Computed values

| Formula | Space group | Case | Theory | Remark | Result | measured |
|---|---|---|---|---|---|---|
| In6TeSSe4 | Cm | - | PBE+D3(BJ) | - | ΔH<sub>f</sub> -0.46 eV atom⁻¹ | - |
| B11 AgZr | - | -0.5% isotropic strain within the (100) plane | DFT (PBEsol) | without LO-TO splitting | highest-frequency Γ mode without LO–TO splitting 215 cm⁻¹ | - |
| L12 Pd<sub>3</sub>Ti | - | - | DFT (PBE) | doubtful | DOS within ~0.2 eV of E<sub>F</sub> 0.369 states/eV per atom | - |
| wurtzite indium antimonide | - | - | SevenNet-l3i5 (machine-learned potential) | - | V/N 36.6 Å³ per atom | InSb (F-43m): volume 33.98 Å³/atom (diffraction) |
| Pt<sub>3</sub>TaSSe<sub>7</sub> | P3m1 | - | SCAN | doubtful: it includes the strain energy of another functional's geometry | ΔH<sub>f</sub> -0.60 eV atom⁻¹ | - |
| BiSbSTe2 | - | sheet | HSE06@PBE | doubtful | E<sub>vac</sub> − E<sub>VBM</sub> 5.29 eV | - |
| C3Sn | P-4m2 | - | DFT (PBE) | - | V/N 10.4 Å³ per atom | - |
| Ce<sub>2</sub>Cl<sub>3</sub>Br<sub>3</sub> | Pm | - | DFT (PBE) | - | ΔH<sub>f</sub> -2.11 eV atom⁻¹ | - |
| Mg<sub>6</sub>S<sub>2</sub>Se<sub>3</sub>Te | P3m1 | - | DFT (LDA) | - | single-crystal elastic constant C13 38.09 GPa; single-crystal elastic constant C33 71.03 GPa; single-crystal elastic constant C44 13.29 GPa; VRH Poisson's ratio 0.366; isotropic aggregate V<sub>P</sub> 4.723 km s⁻¹; polycrystalline shear wave velocity 2.171 km s⁻¹ | - |
| ZrGeSi<sub>4</sub>N<sub>8</sub> | Pm | - | DFT (PBE) | - | orientationally averaged effective hole mass (harmonic average) 1.272 m₀ | - |
| Cs2KNi2F9 | P63/mmc | - | DFT (r2SCAN) | - | max. atomic spin moment m<sub>s</sub> 2.170 Bohr magnetons | - |
| SiSn | P6<sub>3</sub>mc | - | GFN1-xTB (tight binding) | - | energy relative to the Pm phase 194.7 meV per atom | - |